AuAl4Si [P4/mmm, No. 123] was studied in DFT-PBEsol, where its cell volume per atom equals 17.9 Å³ per atom. Within r2SCAN+rVV10, double half-Heusler Ti2Ni2InSb is found to have a cell volume per atom of 17.0 Å³ per atom. RbSrH2F [P4/mmm, No. 123] was studied in CAM-B3LYP, where its cell volume per atom equals 21.9 Å³ per atom. Within PET-OMat-S (machine-learned potential), Hg4Mg3Se2Te5 [R3m, No. 160] is found to have a cell volume per atom of 33.9 Å³ per atom. Within vdW-DF3-opt2, Ga4PAsSb2 [Pmm2] (-0.75% uniaxial strain along [010]) is found to have a cell volume per atom of 25.3 Å³ per atom. BeInAlTeSe3 [P1, No. 1] (at a pressure of 6 GPa) was studied in PET-OMat-S+D3(BJ) (machine-learned potential), where its cell volume per atom equals 22.6 Å³ per atom. Within DFT (LDA), Ag3In3TeSe5 [Cm] is found to have a cell volume per atom of 22.0 Å³ per atom. Ta2Nb3VC3 [P3m1, No. 156] was studied in PET-OMAD-S (machine-learned potential), where its cell volume per atom equals 13.2 Å³ per atom. Within DFT-PBEsol, ordered MgGeAs1.5P0.5 [C2, No. 5] is found to have a cell volume per atom of 23.9 Å³ per atom. Within DFT-PBEsol, Sc6InBi2S3 [C2/m] is found to have a cell volume per atom of 20.7 Å³ per atom. ordered HfTe0.25Se0.75 [C2, No. 5] was studied in N12-SX, where its cell volume per atom equals 20.2 Å³ per atom. Y3Ga2InN6 [C2/m, No. 12] was studied in r2SCAN0, where its cell volume per atom equals 12.6 Å³ per atom. Within DFT-PBEsol, Mg3Zn3S2Se2Te2 [C2, No. 5] is found to have a cell volume per atom of 24.9 Å³ per atom. SrPt2Ga3 [P6/mmm, No. 191] was studied in DFT-r2SCAN, where its cell volume per atom equals 18.8 Å³ per atom. Au2SrSnCl6 [R-3, No. 148] was studied in DFT-r2SCAN, where its cell volume per atom equals 29.1 Å³ per atom. Within SevenNet-0 (machine-learned potential), GaBNP [P3m1] (at 2 GPa) is found to have a cell volume per atom of 12.2 Å³ per atom. Within DFT (LDA), Ga2Se2S3 [C2/m, No. 12] is found to have a cell volume per atom of 21.2 Å³ per atom. Within PET-OMAD-S (machine-learned potential), ordered HfTa1.5Nb0.5C2 [C2, No. 5] is found to have a cell volume per atom of 13.5 Å³ per atom. Within DFT-PBEsol, Mg4TeSe3 [Pm-3m] (-1% biaxial strain in the (111) plane) is found to have a cell volume per atom of 21.4 Å³ per atom. CVMo [P2/m] was studied in OFR2, where its cell volume per atom equals 11.6 Å³ per atom. GdVO4 [P4/nbm] was studied in DFT-PBEsol, where its cell volume per atom equals 11.8 Å³ per atom. In the lab, GdVO4 (I41/amd) shows a volume of 13.63 Å³/atom (diffraction). Within vdW-DF3-opt1, kesterite copper zinc tin sulphide is found to have a cell volume per atom of 19.7 Å³ per atom. When it is measured, the volume is 20.02 Å³/atom (293 K, diffraction). RaPdI6 [R-3m, No. 166] was studied in optB86b-vdW, where its cell volume per atom equals 37.9 Å³ per atom. Within SevenNet-0+D3(BJ) (machine-learned potential), TlNbO4 [P2/c, No. 13] is found to have a cell volume per atom of 12.9 Å³ per atom. titanium(II) selenide [P-6m2, No. 187] was studied in r2SCAN+rVV10, where its cell volume per atom equals 17.0 Å³ per atom. As measured, TiSe (P63/mmc) has a volume of 17.06 Å³/atom (diffraction). Li3H3I2ClBr3 [Cm] was studied in DFT-r2SCAN, where its cell volume per atom equals 25.9 Å³ per atom. Ta [Im-3m] was studied in DFT-PBEsol, where its cell volume per atom equals 17.7 Å³ per atom. In the lab, it shows a volume of 18.01 Å³/atom (diffraction). Zr3Ti3MgSe2 [P-62m, No. 189] was studied in SevenNet-0 (machine-learned potential), where its cell volume per atom equals 18.6 Å³ per atom. Within DFT-r2SCAN, HfIr2 [Cmmm, No. 65] is found to have a cell volume per atom of 16.0 Å³ per atom. Within OFR2, MoPt4 [I4/m] is found to have a cell volume per atom of 15.0 Å³ per atom. CaTl2GeSe4 [I-42m] was studied in DFT-HSE06, where its cell volume per atom equals 29.0 Å³ per atom. Within SCAN+rVV10, In2Ga3As4P [I-4m2] is found to have a cell volume per atom of 24.2 Å³ per atom.